First-principles data

Compound  Space group  Theory  Volume [Å3/atom]  observed
orthorhombic ZrAsSe  No. 71  r2SCAN  20.6  -
orthorhombic Sn₁₆MgCu₁₂Ca₃O₄₈  No. 42  HSE06  11.2  -
orthorhombic SnAg₃  -  PBEsol  18.2  volume 18.49 Å³/atom (diffraction)
Sc2Ir12Si7  P-6  r2SCAN  14.6  -